Sn3Ni3Ag in #8 by r²SCAN → mass per unit volume 8.788 g cm⁻³, average nearest-neighbor distance 2.572 angstrom, lattice parameter a 12.04 angstrom, lattice parameter b 4.025 angstrom, c-axis length 5.274 angstrom, β (conventional cell) 108.8 degrees
Sr3RuO6 in R-3 by MS-PBEl (remark: doubtful: the average over energy may be far from the value at the Fermi level itself, and can even change the other way) → mean density of states in a window of roughly ±0.4 eV centred on E_F 0.362 states/eV per atom
AlInPSb in #156, cell parameters taken from InGaPSb by PBE0-1/3 → calculated band-gap energy 1.99 eV
TlSe-type In0.5Ga0.5Se in #140, I4cm starting geometry by MACE-MPA-0 (machine-learned potential) → formation energy per atom -0.52 eV/atom
monoclinic TaBiBa2O6, biaxially strained by -3% in the (010) plane by HSE06 → lattice parameter a 10.13 angstrom, lattice parameter b 6.194 angstrom, c-axis length 5.911 angstrom, mass per unit volume 8.344 g cm⁻³, average nearest-neighbor distance 2.128 angstrom, shortest Ba–X distance (X in the first shell) 2.591 angstrom
Cr4Zn2CN in P-3m1 by HSE06 → calculated band-gap energy 0.00 eV
V2ZrSe6 in #162 by LDA (remark: doubtful: it includes the strain energy of another functional's geometry) → formation energy per atom -0.85 eV/atom
Ti4SrBa5O14 in #38, 4.5 GPa by PBEsol → m_e* 0.59 m0
Ag4RhSc5 in #123 by r²SCAN → mean atomic volume 19.3 Å^3/atom
TiO2(B), -0.5% uniaxial strain parallel to [100] by r²SCAN → mean atomic volume 11.9 Å^3/atom; vs lab value: unstrained TiO2 (P42/mnm): volume 10.41 Å³/atom (diffraction)
Ta2HfSe4 in #12 by PBEsol → calculated band-gap energy 0.00 eV
Zr3AlTe in Cmcm by PBEsol → formation energy per atom -0.39 eV/atom
Ni4In5 in I4/mmm by r²SCAN+rVV10 → formation energy per atom 0.21 eV/atom
Al3Au8Mg4Si in #221 by SevenNet-l3i5 (machine-learned potential) → mean atomic volume 17.2 Å^3/atom
HfY2O5 in #63, biaxially strained by +1.2% in the (001) plane by PBE0@PBE → calculated band-gap energy 6.53 eV
Ti2NaCl6 in #162 by TASK → magnetization M 0.33 Bohr magnetons per atom